First-principles data

LDA gives ZnSe a hole mass (harmonic mean over directions) of 0.210 m_e, a shear modulus (Hill average) of 30.95 GPa, a Young's modulus (Hill average) of 81.18 GPa, an elastic constant C11 of 97.29 GPa and an elastic constant C12 of 59.03 GPa. Measurements on it find a hole mass of 0.6 m_e (density-of-states), a shear modulus of 29.1 GPa, a Young's modulus of 67 GPa (polycrystal, standard CVD), a C11 of 89.5 GPa (zinc blende) and a C12 of 49.8 GPa (298 K). PBEsol predicts that alpha-GeTe in R3m has a hole mass (harmonic mean over directions) of 0.127 m_e, a shear modulus (Hill average) of 33.11 GPa, a Young's modulus (Hill average) of 79.46 GPa, an elastic constant C11 of 106.0 GPa and an elastic constant C12 of 18.34 GPa. Experiment gives it a hole mass of 0.3 m_e (2e+20 carriers per cm³, density-of-states), a shear modulus of 23.4 GPa (ultrasonic pulse-echo time of flight) and a Young's modulus of 50.9 GPa (resonant ultrasound spectroscopy at room temperature). MACE-MPA-0 (machine-learned potential) gives MgO (-0.5% biaxial strain parallel to (001)) a volume of 10 Å³ per atom. In experiments on unstrained MgO (Fm-3m), the volume is 9.35 Å³/atom (300 K, diffraction). PET-OMat-S (machine-learned potential) gives antifluorite K2Te (pressure: 1.5 GPa) a volume of 42 Å³ per atom. In experiments on K2Te (Fm-3m) at ambient pressure, the volume is 45.15 Å³/atom (diffraction). SevenNet-0 (machine-learned potential) predicts that WC-type MoC has an energy of formation of -0.1 eV per atom. In the lab, it shows a formation enthalpy of -8.4 kJ/mol (simple hexagonal, 298 K). LDA gives YZnSn in P63/mmc (remark: doubtful: it includes the strain energy of another functional's geometry) an energy of formation of -0.6 eV per atom. PBEsol0 gives GaBAs2 in P-4m2 (ε_biax = +2% in the (001) plane, all other strains zero) a calculated smallest direct gap of 1.917 eV. PBEsol gives α-Mg3Sb2 (pressure: 3 GPa) a change in volume of -5.682 %. HSE06 gives NaNCO in R3m a calculated band gap of 6.0 eV. r²SCAN gives HfMoC2 in P-4m2 a volume of 14 Å³ per atom. PBEsol gives KO3Br in R3m (+1.2% biaxial strain parallel to (0001)) a volume of 17 Å³ per atom. As measured, unstrained KO3Br (R3m) has a volume of 16.95 Å³/atom (diffraction). PBE predicts that B2 ScRu in Pm-3m has a density of states within about 0.2 eV of the Fermi level of 0.873 states/eV per atom and a mean Fermi velocity of 5.416 10⁵ m/s. PBE predicts that hcp Cd in P63/mmc (+1.6% uniaxial strain parallel to [0001]) has a resistivity times mean free path, ρλ (in the basal plane) of 12.11 10⁻¹⁶ Ω m² and a resistivity times mean free path, ρλ (along c) of 12.64 10⁻¹⁶ Ω m². PBE gives ZnHgS2 in P-4m2 an energy of mixing from ZnS and HgS in the F-43m structure of 20.51 meV/atom. PBEsol gives WC-type ZrS (remark: without LO-TO splitting) a top optical phonon of 330 cm⁻¹. GW (G0W0@PBE) predicts that zinc-blende ZnS in F-43m (+3% biaxial strain in the (001) plane) has a calculated smallest direct gap of 3.108 eV. Experiment gives unstrained ZnS (sphalerite, F-43m) a band gap of 3.7 eV (0 K).